Simulation summary

formula & space group & system & functional & remark & result & measured \\
\hline
InGa$_{5}$Te$_{3}$Se$_{3}$ & #8 & +2% uniaxial strain along [010], other dimensions held & r²SCAN+D3(BJ) & - & calculated bandgap 1.2 eV & - \\
PbSnSSe & #160 & at 2 GPa & GGA-PBEsol & without LO-TO splitting & ω$_{max}$(Γ) 233 cm⁻¹ & - \\
TiZn intermetallic & #123 & - & RPA@r²SCAN & - & formation energy per atom -0.2 eV atom⁻¹ & - \\
CdZn3Se3Te & Pmm2 & +1.2% uniaxial strain along [010] & HSE06 hybrid DFT & - & unit-cell edge length a 4.183 Å; unit cell dimension b 4.234 Å; unit-cell edge length c 11.79 Å; D$_{calc}$ 5.351 g/cm³; ⟨d$_{NN}$⟩ 2.535 Å; distance from cadmium to the closest atom in its first coordination shell 2.645 Å & - \\
Au$_{3}$Al intermetallic & #194 & - & GGA-PBEsol & - & volume per atom 16 Å³/atom & - \\
Rb$_{2}$SeCl$_{4}$IBr & #107 & +1.5% shear strain between [100] and [001] & HSE06 hybrid DFT & - & calculated bandgap 2.4 eV & - \\
Cu2GeS3 & Cmc21 & - & GGA-PBEsol & - & lowest zone-centre optic mode frequency (negative when imaginary) 61.92 cm⁻¹; direction-averaged lattice contribution to the thermal conductivity at 300 K 9.818 W/(m K); average κ$_{L}$ at 300 K (isotopically pure) 9.944 W/(m K) & Cu2GeS3 (high-temperature, F-43m): thermal conductivity 1.2 W/(m K) (300 K) \\
Sc$_{2}$SeO & #166 & - & AM05 & - & volume per atom 15 Å³/atom & - \\
KNaMg2Bi2 & P4mm & - & r2SCAN meta-GGA & - & electron effective mass 0.08 mₑ & - \\
yttrium tungsten oxide Y$_{6}$WO$_{12}$ & #148 & +2.4% uniaxial strain along [0001] & r2SCAN meta-GGA & - & calculated E$_{g}$^dir 3.592 eV & - \\
Ti$_{4}$BN$_{3}$ & #221 & on the lattice of Hf4BN3 & r2SCAN meta-GGA & - & D(E) averaged from about 0.2 eV below to about 0.2 eV above E$_{F}$ 0.437 states/eV per atom & - \\
magnesium tungsten chloride MgWCl$_{6}$ & #148 & - & MACE-MPA-0 (machine-learned potential) & - & lowest zone-centre optic mode frequency (negative when imaginary) 89.47 cm⁻¹ & - \\
n = 3 Ruddlesden–Popper Sr$_{4}$Ti$_{3}$O$_{10}$ & - & -1% biaxial strain in the (001) plane & PET-OMAD-S (machine-learned potential) & - & strain energy 2.514 meV/atom; average in-plane stress (tensile positive) -3.313 GPa & - \\
ordered Ge$_{0.25}$Si$_{0.75}$ & #156 & -1.2% biaxial strain in the (0001) plane & Tersoff (force field) & - & strain energy 3.923 meV/atom; average in-plane stress (tensile positive) -2.574 GPa & - \\
sodium strontium lanthanum selenide NaSr$_{2}$LaSe$_{4}$ & #10 & -0.5% biaxial strain in the (001) plane & r2SCAN meta-GGA & - & volume per atom 29 Å³/atom & - \\
MnCo$_{2}$ intermetallic & #227 & - & DFT-LDA & - & volume per atom 11 Å³/atom & - \\
GaIn3BAs5 & Cm & - & GGA-PBEsol & - & highest Γ-point phonon frequency of the simulation cell 591.2 cm⁻¹; GaB$_{4}$As$_{5}$–GaIn$_{4}$As$_{5}$ mixing energy (Cm endmembers as reference) 93.17 meV/atom & - \\
Al2BAs3 & I-4m2 & -1.5% biaxial strain in the (001) plane & r2SCAN meta-GGA & - & calculated bandgap 1.1 eV & - \\
hexagonal FeGe & P6/mmm & -3.6% uniaxial strain along [1-100] & PBEsol+SOC & - & calculated bandgap 0.0 eV & unstrained FeGe (hexagonal kagome (CoSn type), P6/mmm): band gap 0 eV (metallic, no gap) \\
PbSn$_{2}$Se$_{2}$Te & #156 & - & HSE06 hybrid DFT & doubtful: the cell may not be fully relaxed & calculated bandgap 0.2 eV & - \\
Ca2RuRhN2 & Pmmm & - & PBEsol+DMFT & - & maximum dynamically screened moment of a d shell in the paramagnetic state 0.452 μB; largest instantaneous d-shell magnetic moment 1.667 μB; quasiparticle mass renormalization 1.361 & - \\
Nb$_{4}$TiMo intermetallic & #164 & - & HSE06 hybrid DFT & - & bulk modulus 184 GPa & - \\
Al3P2As & Imm2 & +1.5% biaxial strain in the (100) plane & B1WC & - & calculated E$_{g}$^dir 2.233 eV & - \\
ordered Zr$_{2.5}$Ti$_{0.5}$ZnIn$_{2}$ & #139 & - & r2SCAN meta-GGA & - & volume per atom 20 Å³/atom & - \\